Simulation summary

Crystal, Symmetry, System, Theory, Remark, Result, observed
Al2Ge2H12N2, P21/c, -, r²SCAN+rVV10, -, electron effective mass m* 0.85 m0, -
C12H20CoN2O12, C2/m, -, r²SCAN+SOC, -, largest atomic spin magnetic moment 2.748 μB; largest single-atom μ_orb (magnitude) 0.073 μB, -
MgMn2B2, I4/mmm, -, r²SCAN, doubtful: it relaxed to a cell whose proportions differ from the given one's by over 8%, net spin moment 0.8 μB/atom, -
CSi, P-4m2, "(001) biaxial strain, ε = -1%", BLYP, -, electronic density of states near the Fermi level (within about 0.2 eV) 0.253 states/eV per atom, -
Co2RuSi3Ti3, Amm2, -, MS2, doubtful: it includes the strain energy of another functional's geometry, formation energy per atom -0.7 eV per atom, -
P3S2Se4Sn6, C2/m, -, r²SCAN+D3(BJ), doubtful, unit-cell edge length c 9.486 angstrom, -
Ti2Hf2O7, C2/m, on the lattice of Lu2Hf2O7, r²SCAN, -, average distance from each atom to its closest neighbor 2.012 angstrom; average Ti-site bond length (6 nearest neighbors) 2.211 angstrom, -
Co3NbTi2, Amm2, -, GGA-PBEsol, -, net spin moment 0.5 μB/atom, -
Hg4Se2Te3Zn, I-4m2, "(001) biaxial strain, ε = +0.5%", r²SCAN, -, a-axis lattice constant 4.499 angstrom; unit-cell edge length c 31.46 angstrom; D_calc 7.345 g/cc; average distance from each atom to its closest neighbor 2.708 angstrom; minimum first-shell distance around Se 2.707 angstrom; distance from selenium to the furthest atom in its first coordination sphere 2.708 angstrom, -
C8H10N2O6, P1, at 1.5 GPa, r²SCAN+D3(BJ), -, atomic volume 8 Å^3/atom, "C8H10N2O6 (P1) at ambient pressure: volume = 9.63 Å³/atom (293 K, diffraction)"
AgAl2Au4Cu, R-3m, -, EAM (force field), -, atomic volume 17 Å^3/atom, -
BiNa2O6Ta, R3, -, MACE-MPA-0 (machine-learned potential), -, lowest Γ-point phonon frequency excluding acoustic modes (imaginary reported as negative) 17.54 cm⁻¹, -
Cd3S2Te, Cm, -, Stillinger-Weber (force field), -, atomic volume 28 Å^3/atom, -
In5AlN4As2, P3m1, -, HSE, -, calculated band gap Eg 0.0 eV, -
HfWZr2Si4, Pmm2, -, HSE, -, calculated band gap Eg 0.0 eV, -
V2B, I4/mcm, -, r²SCAN, -, a-axis lattice constant 5.333 angstrom; unit-cell edge length c 4.401 angstrom; D_calc 5.979 g/cc; average distance from each atom to its closest neighbor 2.251 angstrom; minimum first-shell distance around V 2.276 angstrom; distance from vanadium to the furthest atom in its first coordination sphere 2.818 angstrom, -
C12Zr, Fm-3m, in the ZrB12 lattice, SevenNet-0 (machine-learned potential), -, lowest Γ-point phonon frequency excluding acoustic modes (imaginary reported as negative) -620.7 cm⁻¹, -
P2S3, Pnma, -, LDA, -, harmonic average of the effective mass of holes over crystal directions 0.613 m0, -
Ni2RhTa, P4/mmm, -, GGA-PBEsol, -, lowest Γ-point phonon frequency excluding acoustic modes (imaginary reported as negative) 127.8 cm⁻¹, -
AlO4W, Immm, at 5 GPa, GGA-PBEsol, -, electronic density of states near the Fermi level (within about 0.4 eV) 0.364 states/eV per atom, -
Pt3Se2, R32, -, HSE, -, atomic volume 19 Å^3/atom, -
Se2SnZn, P3m1, at 6 GPa, rev-vdW-DF2, -, atomic volume 24 Å^3/atom, -
NiPt2Si3, R3m, "(11-20) biaxial strain, ε = -1%", GGA-PBEsol, -, atomic volume 15 Å^3/atom, -
C18H14O2S2, P-1, at 4 GPa, HSE06+D3(BJ), -, calculated Eg^dir 1.465 eV, -
AlGeRh2Y, P4/nmm, -, SevenNet-0 (machine-learned potential), -, elastic stiffness c44 17.28 GPa; polycrystalline Poisson's ratio ν (Hill average) 0.436; longitudinal wave velocity of the polycrystalline aggregate 4.582 km/s; aggregate shear-wave velocity VS 1.545 km/s; Debye temperature from elastic wave velocities 200.1 K, -
AgZn5, Cmmm, "ε_[010] = -1.5%, uniaxial", HSE, -, calculated band gap Eg 0.0 eV, -
InAl2N2Sb, P3m1, -, rev-vdW-DF2, -, formation energy per atom -0.2 eV per atom, -
BiGeLiTe3, P3m1, -, MS2, doubtful, electron effective mass m* 0.21 m0, -
C3H3IN2O3, P21/m, at 4.5 GPa, MACE-MPA-0+D3(BJ) (machine-learned potential), -, atomic volume 11 Å^3/atom, -
LiIBr2, R-3m, -, HSE, -, calculated band gap Eg 1.9 eV, -
Hf2W7, P-3m1, -, PET-OMAD-S (machine-learned potential), -, atomic volume 16 Å^3/atom, -
Hf3ZrS2Se6, P3m1, on the lattice of Hf3TiS2Se6, LDA, doubtful: the gap is so narrow that the bands may be crossed or inverted, calculated Eg^dir 0.843 eV, -